Simulation summary

- Sc2PdAl3 (space group R-3m): r2SCAN meta-GGA absorption cross section per particle volume (C_abs/V) for a small sphere immersed in water, 400 to 700 nm 24 μm²/μm³, absorption cross section per particle volume (C_abs/V) for a small sphere immersed in water, 700 to 1350 nm 5.4 μm²/μm³
- Co2Te5 (space group C2/c): r2SCAN meta-GGA volume magnetization μ0M 0.069 T, spin polarization ratio at the Fermi level 76 %
- ZnSc6S5 (space group C2/m): r2SCAN meta-GGA 3d-projected electron count per Zn site in the occupied bands 9.9, DOS-weighted average of E − EF over occupied Zn 3d states -7.54 eV, 3d-projected electron count per Sc site in the occupied bands 2.0, DOS-weighted average of E − EF over occupied Sc 3d states -3.05 eV, 3p-projected electron count per S site in the occupied bands 4.8, DOS-weighted average of E − EF over occupied S 3p states -5.39 eV
- C4H8ClN (space group P21/c): r2SCAN+rVV10 atomic volume 10.2 A^3/atom [expt.: volume 10.87 Å³/atom (150 K, diffraction)]